DFT results

We ran r2SCAN on In2Al2NP3 (11-20) [P3m1] (3.8 Å thick film) and found that its conduction band minimum below the vacuum level is 3.42 eV.

We ran PBEsol on RhPt (10-11) [R-3m] (9.4 Å thick film) and found that its density of states within about 0.2 eV of the Fermi energy is 1.776 states/eV per atom.

We ran r2SCAN on the (110) surface of BeHgS2 [I-42d] (5.8 Å film) and found that its conduction band minimum below the vacuum level is 3.92 eV.

We ran r2SCAN on Sr2PoS [P4/mmm] and found that its Voigt–Reuss–Hill shear modulus is 25.16 GPa, its isotropic Young's modulus in the Voigt–Reuss–Hill (VRH) scheme is 61.93 GPa, its ω_max(Γ) of the simulation cell is 162.8 cm⁻¹, its ΔE_mix vs. Fm-3m SrPo and Fm-3m SrS is 150.8 meV per atom, its Hill-averaged Poisson ratio is 0.230 and its speed of sound (longitudinal, polycrystalline) is 3.777 km s⁻¹.

When a substitutional aluminum impurity at the platinum site (AlPt) in a sheet of HfSnPtS6 (1 out of 4) is calculated with WC (remark: doubtful: it includes the strain energy of another functional's geometry), the energy of substitution is -0.84 eV.

When NiCu2Sn4 [C2/m] is calculated with HSE06, the density of states within about 0.2 eV of the Fermi energy is 0.267 states/eV per atom.

When BaYPt2P2 (11-20) [P-3m1] (4.1 Å thick film) is calculated with v2-sregTM, the vacuum work function is 3.39 eV.

We ran rev-vdW-DF2 on Hf6Te7Se5 [Pm] and found that its V/N is 28.3 A^3/atom.

When a substitutional zinc impurity at the tin site (ZnSn) in SrSn2 [P-3m1] (1 out of 18) is calculated with r2SCAN0, the calculated E_LUMO − E_HOMO is 0.000 eV.

When PdNiTe (0 1 0) [Pnma] (9.4 Å thick film) is calculated with r2SCAN, the mean nearest-neighbor separation is 2.520 Å, the slab thickness between the outermost nuclei is 8.381 Å and the minimum distance between any two atoms is 2.429 Å.

When a substitutional iron impurity at the nickel site (FeNi) in Mg3NiO4 [Pm-3m] (1 out of 8) is calculated with optPBE-vdW (remark: doubtful: it includes the strain energy of another functional's geometry), the energy of substitution is -0.02 eV.

We ran HSEsol on the (001) surface of LaGa3 [C2/m] (13.9 Å film) (remark: doubtful: it includes the strain energy of another functional's geometry) and found that its surface energy per unit area is 1.15 J/m^2.

When Hf5Se4 (1 1 0) [I4/m] (14.6 Å thick film) is calculated with r2SCAN, the vacuum work function is 3.41 eV.

When Sr2RhCoSi2 [P-4m2] is calculated with HSE06, the formation energy per atom is -0.59 eV per atom.

When Co3Pt3Ni2 (0 1 0) [Immm] (9.3 Å thick film) is calculated with LDA, the net spin moment is 0.99 μ_B/atom.

When a substitutional manganese impurity at the copper site (MnCu) in 3R β-CuCNS [R3m] (1 out of 8) is calculated with LDA (remark: doubtful: it includes the strain energy of another functional's geometry), the energy of substitution is 1.15 eV.

When NbCuAl2 [P4/mmm] is calculated with vdW-DF3-opt1, the density of states within about 0.4 eV of the Fermi energy is 0.285 states/eV per atom.

We ran r2SCAN+rVV10 on GaN (gallium(III) nitride) [P-6m2] and found that its V/N is 13.1 A^3/atom. As measured, GaN (P63mc) has a volume of 11.52 Å³/atom (diffraction).

When Mg2Zn6Se3STe4 [Fmm2] is calculated with optPBE-vdW, the V/N is 27.2 A^3/atom.

When a neutral aluminum-on-indium antisite defect (AlIn) in InGa2Al3P6 [P3m1] (48-site supercell, all Δμ = 0 relative to the elemental phases) is calculated with LDA (remark: doubtful: it includes the strain energy of another functional's geometry), the defect formation enthalpy ΔH_f is -0.95 eV.

When LaBi3In4O12 [Pm] is calculated with LDA, the V/N is 13.6 A^3/atom.

When OsRuRh8 [P2/m] is calculated with HSE06, the calculated bandgap is 0.00 eV.

When Mn2V3O8 [C2/m] is calculated with r2SCAN, the unit cell dimension a is 10.53 Å, the lattice parameter b is 5.815 Å and the lattice parameter c is 4.835 Å.

When Ti4CoAg (1 1 0) [P4/mmm] (8.3 Å thick film) is calculated with PBEsol, the density of states within about 0.2 eV of the Fermi energy is 1.083 states/eV per atom, the spin polarization near the Fermi level is 17.43 % and the largest local spin magnetic moment μ_spin is 0.756 μB.

When a (001)-oriented film of TaMo (roughly 11 Å in thickness, a {110} face of the cubic parent, outermost tantalum substituted with niobium) is calculated with HLE17, the vacuum work function is 4.82 eV.

When AgBS2 (0 0 1) [P21] (14.2 Å thick film) is calculated with HSE06, the conduction band minimum below the vacuum level is 3.92 eV.

We ran PBEsol on Fe2Ni3Cu (1 1 0) [P4/mmm] (7.0 Å thick film) and found that its vacuum work function is 4.78 eV.

When a substitutional bismuth impurity at the sulfur site (BiS) in BeCd3S4 [P-43m] (1 out of 16) is calculated with SOGGA11-X, the calculated widest gap in the density of states around E_F is 1.550 eV, the calculated E_LUMO − E_HOMO is 0.000 eV, the total spin moment per cell is 1 μB and the largest local spin magnetic moment μ_spin is 0.333 μB.

When Zr5VRu4 (1 1 0) [P4/mmm] (9.1 Å thick film) is calculated with HSE06, the calculated bandgap is 0.00 eV.

When the (010) surface of KNa2P [Pmmn] (6.4 Å film) is calculated with vdW-DF3-opt2, the conduction band minimum below the vacuum level is 2.58 eV.

When YbGd2In3 [P-3m1] is calculated with mBEEF (remark: 4f moments left out), the net spin moment is 2.48 μ_B/atom.

We ran r2SCAN on PtCu6Zn [P-6m2] and found that its unit cell dimension a is 5.170 Å and its lattice parameter c is 4.234 Å.